Simulation summary

crystal & space group & case & method & remark & atomic volume [Å³ per atom] & experiment \\
\hline
LuTiFe11C & Imm2, orthorhombic & - & PBE & - & 12.3 & - \\
YScAlN3 & Imm2, orthorhombic & - & PBEsol & - & 11.4 & - \\
InCuO & Cmme, orthorhombic & - & MACE-MPA-0 (machine-learned potential) & - & 17.7 & - \\
CoNiGeSi & P2_1, monoclinic & - & PBE & - & 12.0 & - \\
pyrochlore Y2Hf2O7 & Fd-3m & -1% biaxial strain in the (001) plane & PBEsol & - & 12.6 & - \\
zinc-blende Sn0.5Ge0.5 & - & at 6 GPa & r2SCAN & - & 26.4 & - \\
cubic lanthanum oxide & - & - & r2SCAN+D3(BJ) & - & 18.3 & volume 18.62 Å³/atom (diffraction) \\
indium antimonide & Immm, orthorhombic & - & LDA & - & 26.2 & InSb (F-43m): volume 33.85 Å³/atom (diffraction) \\
C5SiN8 & R-3m, rhombohedral & - & PBEsol & - & 6.7 & - \\
CoNiSi2 & P2_1, monoclinic & +1% uniaxial strain along [001] & PET-MAD-S 1.6 (machine-learned potential) & - & 10.8 & - \\
Sc4InN5 & R-3m & +1.5% biaxial strain in the (10-10) plane & PET-MAD-S 1.6 (machine-learned potential) & - & 11.8 & - \\
AlBN2 & Cm & -1% biaxial strain in the (001) plane & PW91 & - & 8.7 & - \\
ordered Sn0.5Si0.5O2 & Cc, monoclinic & -1% uniaxial strain along [100] & SevenNet-0 (machine-learned potential) & - & 22.0 & - \\
RbW2O6 & Fm-3m & -3% biaxial strain in the (001) plane & SevenNet-l3i5 (machine-learned potential) & - & 13.1 & - \\
In2PAs & P3m1 & - & GFN1-xTB (tight binding) & - & 27.3 & - \\
RbLaS2 & R-3m, rhombohedral & -2% biaxial strain in the (0001) plane & WC & - & 29.0 & unstrained RbLaS2 (R-3m): volume 30.54 Å³/atom (293 K, diffraction) \\
CaF2-type nickel disilicide & - & - & PBE & - & 13.4 & volume 13.17 Å³/atom (diffraction) \\
Fe3Co & R-3m, rhombohedral & -0.5% uniaxial strain along [11-20] & PET-OMat-S (machine-learned potential) & - & 10.6 & - \\
CaIrO3 & Cmcm & at 8 GPa & PBE & - & 11.1 & CaIrO3 (Cmcm) at ambient pressure: volume 11.29 Å³/atom (2 K, diffraction) \\
SnGe2Te3 & P4/mmm, tetragonal & at 4 GPa & PBEsol & - & 25.9 & - \\
Li3Al2Bi2 & C2/m & +1% biaxial strain in the (010) plane & PBEsol & - & 23.2 & - \\
Ag2Cu3NiSn2 & Pm & -1.2% biaxial strain in the (001) plane & PET-OMat-S (machine-learned potential) & - & 15.8 & - \\
silver plumbite & C2/c, monoclinic & - & vdW-DF-cx & doubtful: it relaxed to a cell whose proportions differ from the given one's by over 8% & 16.9 & volume 17.34 Å³/atom (diffraction) \\
Ge7Si & P3m1 & - & PBE & - & 23.3 & - \\